Simulation summary

According to rMS-RPBEl, SrPdAuSn2 [P4/nmm] has a density of states within about 0.2 eV of the Fermi level of 0.416 states/eV per atom.
According to r2SCAN, Mg3AuZn2(110) surface [P4/mmm] (7.0 Å thick layer) (remark: doubtful: the cells may differ in a second way, such as a distortion that only some of them made, so their differences needn't come from the stated change) has a work function of 4.10 eV.
At the PET-OMat-S (machine-learned potential) level, Hf3IrAl3Si2 [P-62m] shows a volume of 16.8 Å³/atom.
At the PBEsol level, Ta8VCrC8 [P4/m] (remark: doubtful: the cells may be in different spin or electronic states, so their differences needn't come from the stated change) shows an energy of mixing from Ta4CrC4 and Ta4VC4 in the I4/m structure of 1.107 meV/atom.
According to HSE06, a neutral In antisite on the Au site (InAu) (next to 6 Au, 1 In, 3 Mg and 4 Sc) in MgSc2Au4In [R-3m] (relative to the pure elements, supercell of 32 atoms) (remark: doubtful: it includes the strain energy of another functional's geometry) has a defect formation energy of 0.78 eV.
According to PBEsol, Al-site Ga (GaAl) (site 3 of 4) in Ti3Al7 [P-1] (on 1 of 21 sublattice sites) has a substitution energy of -0.10 eV.
According to r²SCAN+D3(BJ), Ag-site Cu (CuAg) in YAgAl [P3m1] (on 1 of 18 sublattice sites) has a density of states within about 0.4 eV of the Fermi level of 0.503 states/eV per atom.
At the HSEsol level, Mg-site Ti (TiMg) in magnesium dioxide [Pa-3] (on 1 of 16 sublattice sites) shows a theoretical widest gap near the Fermi level of 3.736 eV, a theoretical gap between filled and empty levels of 2.535 eV, a net spin moment of the cell of 2 μB and a largest spin moment on one atom of 1.227 μB. In the lab, MgO2 (Pa-3) shows an optical gap of 4.41 eV (nanostructure, UV-Vis absorption).
At the HSE06 level, InGa3PSb3(010) surface [P1] (10.7 Å thick layer) shows a theoretical band gap of 1.11 eV.
At the r2SCAN level, Au substituting for Cu (next to 6 Pd and 2 Pt) in PtPd5Cu6 [C2/m] (1 in 18) shows a lattice constant a of 4.251 Å, a lattice constant b of 12.76 Å, a lattice constant c of 5.951 Å, a mean distance from the doped site to its 8 nearest neighbours of 2.695 Å and a change in volume per atom of 1.484 %.
At the PBEsol level, Pd8GaTe2 [P-1] (remark: doubtful: it relaxed to a cell whose proportions differ from the given one's by over 8%) shows an elastic Debye temperature of 219.4 K.
At the LDA level, a sheet of As2O3 [C2] (4 layers) shows a theoretical smallest direct gap of 3.890 eV. When bulk As2O3 (monoclinic, P21/c) is measured, the band gap is 4.0 eV.
According to rVV10, Zn substituting for Au in AuSb2S2 [P-1] (1 in 6) has a substitution energy of 0.31 eV.
According to MS-PBEl, In6HgTe4 [P-1] (remark: doubtful: it includes the strain energy of another functional's geometry) has an energy of formation of -0.16 eV/atom.
At the r2SCAN level, LuAuAl [P31m] shows a lattice constant a of 7.129 Å and a lattice constant c of 4.046 Å.
According to WC, NbWO5 [C2/c] has a density of states within about 0.4 eV of the Fermi level of 0.449 states/eV per atom.
At the r²SCAN+D3(BJ) level, AlTaSe2S2 [P-1] (remark: doubtful: the cell and its end members may not have kept one structure) shows an energy of mixing from AlTaS4 and AlTaSe4 in the P2/m structure of 5.387 meV/atom.
According to r2SCAN, Ti5Zn4Al [P4/mmm] has a net moment of 0.48 μB/atom.
According to PET-OMat-S (machine-learned potential), Ni2Cu7 [P-31m] has an energy of formation of 0.00 eV/atom.
At the r2SCAN level, sodium tetrathioarsenate [Pmn2_1] (remark: doubtful: two programs disagree under PBEsol) shows an extinction coefficient at 193 nm of 0.808.
At the r2SCAN level, a neutral vacancy on the In sublattice (VIn) (next to 1 As and 3 Sb) in In4NAs2Sb [R3m] (supercell size: 32 atoms) shows a mean outward shift of the defect site's first shell of neighbours of -0.465 Å and a largest shift of a host atom of 0.533 Å.
At the PBEsol level, Pd-site Ni (NiPd) (8-fold site) in Mg3Pd4Al2 [P-3m1] (on 1 of 16 sublattice sites) shows a density of states within about 0.4 eV of the Fermi level of 0.381 states/eV per atom.
According to r2SCAN, Sc6Al2N [Fm-3m] has a lattice constant a of 8.865 Å.
At the SCAN level, Au-site vanadium in A15 Ta3Au (dopant: V, 25%) shows a density of states within about 0.4 eV of the Fermi level of 0.742 states/eV per atom.